[DFT-r2SCAN] hcp strontium: V/N = 57.1 Å³/atom; vs observed: Sr (Fm-3m): volume 56.32 Å³/atom (diffraction)